Ca5Mn2O8(103) slab [No. 71]
functional: r2SCAN+U
remark: perhaps lowered by a distortion
E_surf: 1.32 J/m^2

Pt8Ge [I4/mmm], (411) surface
functional: DFT (r2SCAN)
E_surf: 1.67 J/m^2

Sn5Sb2Te2 [No. 164]
functional: r2SCAN+rVV10
volume: 30.3 Å³ per atom

LiBa2AgTe2F2 [Pccm]
functional: DFT (r2SCAN)
magnetization M: 0.00 Bohr magnetons per atom

MgHgTe2 [No. 122]
functional: QSGW with the vertex
QP energy gap at the vertex-corrected QSGW level: 2.01 eV
vertex-corrected QSGW direct band gap: 2.01 eV

LuAuO2 [No. 166]
functional: DFT (r2SCAN)
volume: 15.8 Å³ per atom

MgCdSe2 [No. 115]
functional: HSE06+D3
volume: 26.4 Å³ per atom

Ca2LaGeS4Cl3(100) slab [No. 36]
functional: DFT (r2SCAN)
E_surf: 0.34 J/m^2

K12BiNb3O16 [R3m]
functional: DFT (r2SCAN)
mass per unit volume: 3.79 g/cm^3
decomposition energy (negative if stable): 35 meV/atom
cohesive energy: 4.53 eV atom⁻¹

LaTa3O9 [No. 62]
functional: DFT (r2SCAN)
volume: 12.2 Å³ per atom
observed: volume = 12.11 Å³/atom (diffraction)

CsY6Au14 [No. 123]
functional: DFT (r2SCAN)
E_f: -0.75 eV atom⁻¹

Cs2Cd3Te4(010) slab [No. 72]
functional: DFT (r2SCAN)
E_surf: 0.26 J/m^2

CoNi2OsRh2IrPt3 [P4mm]
functional: DFT (r2SCAN)
E_f: -0.07 eV atom⁻¹

NaSbS2 [No. 148]
functional: hybrid DFT (HSE06)
calculated minimum direct band gap: 2.70 eV
calculated E_gap with SO coupling: 2.47 eV
mass per unit volume: 3.39 g/cm^3
decomposition energy (negative if stable): 19 meV/atom
observed: NaSbS2 (alloy, Fm-3m): smallest direct gap = 2.0 eV (film, optical absorption); NaSbS2 (monoclinic, C2/c): band gap = 1.73 eV (powder, 300 K, UV-Vis diffuse reflectance); NaSbS2 (β, NaCl type, high-temperature modification, Fm-3m): density = 3.54 g/cm³ (directly measured, not X-ray density)

ZnScAlO4 [No. 10]
functional: DFT (r2SCAN)
magnetization M: 0.00 Bohr magnetons per atom

V4ZnSi7 [C2/c], (22-1) surface
functional: DFT (r2SCAN)
E_surf: 1.96 J/m^2

Ca4LaAsSe4(310) slab [No. 87]
functional: r2SCAN+rVV10
E_surf: 0.60 J/m^2

YCuSi [No. 194]
functional: DFT (r2SCAN)
mass per unit volume: 5.37 g/cm^3
decomposition energy (negative if stable): -66 meV/atom
cohesive energy: 4.96 eV atom⁻¹
density of states at the Fermi level: 0.41 per eV per atom

La2GaO2Cl [No. 63]
functional: r2SCAN+rVV10
G-modulus: 39 GPa
elastic modulus (E): 99 GPa

Pt6Si2P [No. 139]
functional: DFT (r2SCAN)
magnetization M: 0.00 Bohr magnetons per atom

ZnSiS3 [C2/m]
functional: hybrid DFT (HSE06)
E_f: -0.78 eV atom⁻¹

NaSi2N3(010) slab [No. 36]
functional: DFT (r2SCAN)
E_surf: 1.86 J/m^2

Mn2Fe7Si3(100) slab [No. 2]
functional: DFT (r2SCAN)
workfunction: 4.19 eV

Sn3Ge(001) slab [No. 122]
functional: DFT (r2SCAN)
remark: on the SnGe side of (001), N next to Sn, H to Ge
kinetic barrier to dissociative adsorption of NH3 gas with the r2SCAN meta-GGA: 0.50 eV
activation barrier E_a for NH3(ads) dissociation calculated with the r2SCAN functional: 1.30 eV
r²SCAN transition state energy for dissociative chemisorption of NH3: 0.5 eV
final-state energy for NH3 dissociation onto adjacent sites (r2SCAN): -0.47 eV